DFT results

- Mo2W2PdPt7 in Pmm2, -1.5% biaxial strain in the (001) plane: r²SCAN unit cell dimension a 2.724 angstrom, cell length b 3.903 angstrom, lattice constant c 16.78 angstrom, ρ 18.91 g cm⁻³, average nearest-neighbor distance ⟨dNN⟩ 2.723 angstrom, shortest bond length from Pt to its first coordination sphere 2.722 angstrom
- Pd8AuGe2 in C2/m: r²SCAN unit cell dimension a 14.17 angstrom, cell length b 3.999 angstrom, lattice constant c 6.441 angstrom, ρ 11.75 g cm⁻³, average nearest-neighbor distance ⟨dNN⟩ 2.502 angstrom, β angle of the conventional unit cell 112.4 degrees
- delafossite PdCoO2, -2% uniaxial strain along [0001]: r²SCAN unit cell dimension a 2.843 angstrom, lattice constant c 17.40 angstrom, ρ 8.072 g cm⁻³, average nearest-neighbor distance ⟨dNN⟩ 1.908 angstrom, shortest bond length from Pd to its first coordination sphere 1.969 angstrom, d_max from Pd to its first coordination shell 1.969 angstrom; vs lab value: unstrained PdCoO2 (3R delafossite, R-3m): a = 2.83, c = 17.73 Å (300 K)
- NbGe in Immm: r²SCAN unit cell dimension a 3.427 angstrom, cell length b 5.195 angstrom, lattice constant c 7.925 angstrom, ρ 7.794 g cm⁻³, average nearest-neighbor distance ⟨dNN⟩ 2.580 angstrom, shortest bond length from Ge to its first coordination sphere 2.479 angstrom
- BaLaZnNbO6 in P1: PBEsol unit cell dimension a 5.665 angstrom, cell length b 5.666 angstrom, lattice constant c 5.686 angstrom, ρ 6.756 g cm⁻³, average nearest-neighbor distance ⟨dNN⟩ 2.099 angstrom, shortest bond length from Ba to its first coordination sphere 2.613 angstrom
- Zr3TaSe8 in R-3m: r2SCAN+rVV10 unit cell dimension a 7.412 angstrom, lattice constant c 19.08 angstrom, ρ 5.962 g cm⁻³, average nearest-neighbor distance ⟨dNN⟩ 2.636 angstrom
- Mn2B in I4/mcm, +3% biaxial strain in the (001) plane: r²SCAN unit cell dimension a 5.173 angstrom, lattice constant c 3.984 angstrom, ρ 7.520 g cm⁻³, average nearest-neighbor distance ⟨dNN⟩ 2.125 angstrom, shortest bond length from Mn to its first coordination sphere 2.192 angstrom, d_max from Mn to its first coordination shell 2.762 angstrom; vs lab value: unstrained Mn2B (CuAl2 type, I4/mcm): a = 5.148, c = 4.208 Å (X-ray diffraction); unstrained Mn2B (tetragonal, I4/mcm): density = 7.2 g/cm³ (298 K)
- C6H5N3OS in P21, at 2 GPa: r2SCAN+D3(BJ) unit cell dimension a 7.609 angstrom, cell length b 3.516 angstrom, lattice constant c 11.17 angstrom, ρ 1.875 g cm⁻³, average nearest-neighbor distance ⟨dNN⟩ 1.218 angstrom, shortest bond length from S to its first coordination sphere 1.630 angstrom
- Fe3Cu5 in P2/m, at 16 GPa: PBEsol (remark: doubtful) unit cell dimension a 4.966 angstrom, cell length b 3.400 angstrom, lattice constant c 4.982 angstrom, ρ 9.584 g cm⁻³, average nearest-neighbor distance ⟨dNN⟩ 2.408 angstrom, shortest bond length from Fe to its first coordination sphere 2.374 angstrom
- Ca2FeO3Cl in P4/nmm, +1% biaxial strain in the (001) plane: r²SCAN unit cell dimension a 3.874 angstrom, lattice constant c 13.55 angstrom, ρ 3.583 g cm⁻³, average nearest-neighbor distance ⟨dNN⟩ 2.185 angstrom, shortest bond length from O to its first coordination sphere 1.877 angstrom, d_max from O to its first coordination shell 1.963 angstrom; vs lab value: unstrained Ca2FeO3Cl (P4/nmm): a = 3.848, c = 13.65 Å (diffraction)
- Zn3SeTe2 in C222: HSE06 unit cell dimension a 4.267 angstrom, cell length b 7.193 angstrom, lattice constant c 9.507 angstrom, ρ 6.035 g cm⁻³, average nearest-neighbor distance ⟨dNN⟩ 2.610 angstrom, shortest bond length from Zn to its first coordination sphere 2.553 angstrom
- Sc2TaC2 in C2/c, -1% biaxial strain in the (001) plane: r²SCAN unit cell dimension a 5.530 angstrom, cell length b 9.676 angstrom, lattice constant c 5.617 angstrom, ρ 6.836 g cm⁻³, average nearest-neighbor distance ⟨dNN⟩ 2.174 angstrom, shortest bond length from C to its first coordination sphere 2.079 angstrom
- Ge5SSe2Te2 in R-3m: r²SCAN unit cell dimension a 4.048 angstrom, lattice constant c 49.33 angstrom, ρ 5.753 g cm⁻³, average nearest-neighbor distance ⟨dNN⟩ 2.839 angstrom, shortest bond length from Ge to its first coordination sphere 2.755 angstrom, d_max from Ge to its first coordination shell 2.945 angstrom
- Ga5Al3Se5S3 in P3m1: r2SCAN+D3(BJ) unit cell dimension a 3.681 angstrom, lattice constant c 31.93 angstrom, ρ 4.080 g cm⁻³, average nearest-neighbor distance ⟨dNN⟩ 2.401 angstrom, shortest bond length from Al to its first coordination sphere 2.337 angstrom, d_max from Al to its first coordination shell 2.572 angstrom
- MgZn2Te3 in Imm2: PBEsol unit cell dimension a 4.361 angstrom, cell length b 13.14 angstrom, lattice constant c 6.219 angstrom, ρ 5.011 g cm⁻³, average nearest-neighbor distance ⟨dNN⟩ 2.653 angstrom
- AgLi2IrH6 in P-3m1, +0.5% biaxial strain in the (0001) plane: HSE06 unit cell dimension a 4.805 angstrom, lattice constant c 5.439 angstrom, ρ 4.886 g cm⁻³, average nearest-neighbor distance ⟨dNN⟩ 1.797 angstrom